Calculated properties

formula, space group, system, theory, remark, result, experiment
LaFeO₃, "P3̄m1, no. 164", -, AM05, doubtful: it includes the strain energy of another functional's geometry, E_f -2.12 eV/atom, LaFeO3 (Pnma): formation enthalpy -1374 kJ/mol (298 K)
Hf₂Pd, "I4/mmm, no. 139", -, DFT (r2SCAN), -, E_f -0.52 eV/atom, -
hcp Ag, P63/mmc, started as hcp, EAM (force field), -, V/N 17.2 Å^3/atom, volume 17.81 Å³/atom (diffraction)
HfZrTi2N4, Cmme, -, DFT (r2SCAN), -, electronic DOS in a window of about ±0.4 eV centered on the Fermi energy 0.379 states/eV per atom; relative energy E_rel (reference: I4̄m2 ordering) -5.698 meV per atom, -
tetragonal TaRu, -, +1% biaxial strain in the (110) plane, DFT (PBEsol), -, a-axis lattice constant 3.017 angstrom; lattice constant c 3.424 angstrom; theoretical density 15.03 g/cm³; mean nearest-neighbour (NN) spacing 2.717 angstrom; minimum distance from Ru to its nearest neighbors 2.717 angstrom; distance from ruthenium to the furthest atom in its first coordination sphere 3.424 angstrom, "unstrained TaRu (L1_0, P4/mmm): density 14.83 g/cm³; unstrained TaRu (P4/mmm): a = 3.053, c = 3.389 Å (diffraction)"
ordered Hf₀.₅Zr₀.₅VSi₂, "Pmm2, no. 25", -, DFT (r2SCAN), -, V/N 15.6 Å^3/atom, -
ordered GeSTe₀.₅Se₀.₅, -, "ultrathin sheet, +0.8% biaxial strain in its plane", DFT (r2SCAN), doubtful, work function Φ 4.92 eV, -
HfSiO₄, "Fmmm, no. 69", -0.8% uniaxial strain along [010], DFT (r2SCAN), -, a-axis lattice constant 5.562 angstrom; b-axis length 13.37 angstrom; lattice constant c 15.04 angstrom; theoretical density 3.212 g/cm³; mean nearest-neighbour (NN) spacing 1.716 angstrom; minimum distance from Hf to its nearest neighbors 1.905 angstrom, "unstrained HfSiO4 (hafnon, I41/amd): density 6.976 g/cm³ (X-ray)"
ordered Sn₀.₇₅Ge₀.₂₅O₂, "Pmmm, no. 47", -, r2SCAN+rVV10, -, calculated VBM–CBM gap 1.52 eV, -
TiRh₂Al, "P4/mmm, no. 123", -, DFT (PBE), -, E_f -0.92 eV/atom, -
In₂Mn₂N₃Cl₃, "P6̄m2, no. 187", -, hybrid DFT (HSE06), -, maximum local spin moment 3.941 Bohr magnetons, -
ordered Mg₀.₁Cd₀.₁Zn₀.₈Se, "P3m1, no. 156", "+3% biaxial strain in the (10-10) plane, other dimensions held", DFT (PBEsol), -, calculated VBM–CBM gap 0.67 eV, -
Pb2ZrTiO6, Amm2, -, AM05, doubtful, V/N 13.6 Å^3/atom, -
cubic CeO₂, -, -, DFT (PBEsol), -, "calculated direct gap Eg,dir 2.053 eV", "smallest direct gap 3.27 eV (cubic fluorite, powder, UV-vis absorption)"
ordered In₀.₅Ga₁.₅BN₃, "P3m1, no. 156", -, DFT (PBEsol), -, V/N 10.1 Å^3/atom, -
CuSnO₂, "P4mm, no. 99", +0.5% biaxial strain in the (001) plane, rev-vdW-DF2, -, electronic DOS in a window of about ±0.2 eV centered on the Fermi energy 0.398 states/eV per atom; ⟨vF⟩ 3.394 10⁵ m/s; elastic strain energy 0.690 meV per atom; mean in-plane stress (negative in compression) 0.959 GPa, -